{"formula": "wurtzite-stannite Cu2HgGeS4", "sg": "Pmn21", "xc": "DFT-r2SCAN", "volume [Å³/atom]": 20, "experiment": "Cu2HgGeS4 (I-42m): volume = 19.84 Å³/atom (diffraction)"}
{"formula": "gallium(III) sulfide", "sg": "#8", "case": "+1.6% uniaxial strain along [001], other dimensions held", "xc": "LMBJ", "mean electron effective mass [m_e]": 0.49}